DFT results

Experiment gives KTaO3 (Pm-3m) a volume of 12.69 Å³/atom (298 K, diffraction). We ran GGA-PBEsol on cubic KTaO3 (initialized in the P4mm phase) and found that its atomic volume is 12.7 A^3/atom.